First-principles data

| crystal | space group | method | mole fraction of constituent elements other than O and H leached or evolved as gas at 0.8 V, pH 1 [%] | volume ratio of oxygen-containing solid products to the parent phase at pH 1 and 0.8 V | ΔG_pbx (pH 1, 0.8 V) [eV/atom] |
|---|---|---|---|---|---|
| PdTeSe | P3m1 | a Pourbaix diagram (r2SCAN, with tabulated energies of ions and oxides) | 67 | 0.4 | 0.38 |